When Al2GaY (space group P4/mmm, No. 123) is calculated with r²SCAN, the lattice constant a is 4.216 Å, the c is 4.284 Å, the volumetric mass density is 4.635 g/cm^3 and the average nearest-neighbor distance is 2.981 Å.
When Co2NiRu5 (space group I4/mmm, No. 139) is calculated with r²SCAN, the lattice constant a is 3.713 Å, the c is 14.53 Å, the volumetric mass density is 11.30 g/cm^3 and the average nearest-neighbor distance is 2.557 Å.
We ran HSE on InAl4As2Sb3 (space group Cm) (-1% uniaxial strain along [010]) and found that its lattice constant a is 14.13 Å, its unit cell dimension b is 4.231 Å, its c is 10.50 Å, its volumetric mass density is 4.472 g/cm^3, its average nearest-neighbor distance is 2.564 Å and its shortest In nearest-neighbour distance is 2.764 Å.
We ran r²SCAN on As6In7P (space group R3m, No. 160) (uniaxially strained by -2% along [11-20]) and found that its lattice constant a is 4.301 Å, its c is 73.98 Å, its volumetric mass density is 5.473 g/cm^3, its average nearest-neighbor distance is 2.613 Å, its shortest In nearest-neighbour distance is 2.563 Å and its longest center-to-vertex distance in the In coordination polyhedron is 2.644 Å.
When PtS (space group P4_2/mmc, No. 131) is calculated with r²SCAN, the lattice constant a is 3.496 Å, the c is 6.111 Å, the volumetric mass density is 10.10 g/cm^3, the average nearest-neighbor distance is 2.322 Å and the mean bond length at the S site for 4-fold coordination is 2.322 Å. Experiment gives it a = 3.48, c = 6.11 Å (tetragonal, X-ray diffraction) and a density of 10.25 g/cm³.
We ran GGA-PBEsol on Ba2CoCu2O2S2 (space group I4/mmm, No. 139) and found that its lattice constant a is 3.860 Å, its c is 19.76 Å, its volumetric mass density is 6.283 g/cm^3, its average nearest-neighbor distance is 2.296 Å, its shortest O nearest-neighbour distance is 1.930 Å and its longest center-to-vertex distance in the O coordination polyhedron is 1.930 Å. In experiments on Ba2CoCu2O2S2 (I4/mmm), a = 4.064, c = 18.887 Å (298 K, time-of-flight neutron powder diffraction).
When Se2Te (space group C2, No. 5) (under biaxial strain of -0.75% in the (010) plane) is calculated with r²SCAN+D3(BJ) (remark: doubtful: two programs disagree under rev-vdW-DF2), the lattice constant a is 7.579 Å, the unit cell dimension b is 4.291 Å, the c is 5.291 Å, the average nearest-neighbor distance is 2.483 Å, the shortest Se nearest-neighbour distance is 2.425 Å and the longest center-to-vertex distance in the Se coordination polyhedron is 2.599 Å.
We ran HSE on K2CaCdSb2 (space group P-4m2) and found that its lattice constant a is 4.996 Å, its c is 8.422 Å, its volumetric mass density is 3.746 g/cm^3, its average nearest-neighbor distance is 3.262 Å and its mean bond length at the Sb site for 4-fold coordination is 3.064 Å.
When Li3YP2 (space group P-3m1) is calculated with r²SCAN, the lattice constant a is 4.101 Å, the c is 6.609 Å, the volumetric mass density is 2.962 g/cm^3 and the average nearest-neighbor distance is 2.549 Å.
When ZrTi2Se6 (space group P-3m1) is calculated with r²SCAN+D3(BJ), the lattice constant a is 3.629 Å, the c is 18.17 Å, the volumetric mass density is 5.293 g/cm^3, the average nearest-neighbor distance is 2.597 Å, the shortest Ti nearest-neighbour distance is 2.567 Å and the longest center-to-vertex distance in the Ti coordination polyhedron is 2.567 Å.
When ordered Cd0.5Mg0.5S0.75Se0.25 (space group Pmm2, No. 25) (1 GPa) is calculated with r²SCAN, the lattice constant a is 4.112 Å, the unit cell dimension b is 4.121 Å, the c is 11.52 Å, the volumetric mass density is 3.814 g/cm^3, the average nearest-neighbor distance is 2.480 Å and the shortest Se nearest-neighbour distance is 2.540 Å.
We ran HSE on BeHg2Se5Zn2 (space group I-4m2, No. 119) and found that its lattice constant a is 4.040 Å, its c is 29.53 Å, its volumetric mass density is 6.447 g/cm^3, its average nearest-neighbor distance is 2.456 Å, its shortest Zn nearest-neighbour distance is 2.462 Å and its longest center-to-vertex distance in the Zn coordination polyhedron is 2.472 Å.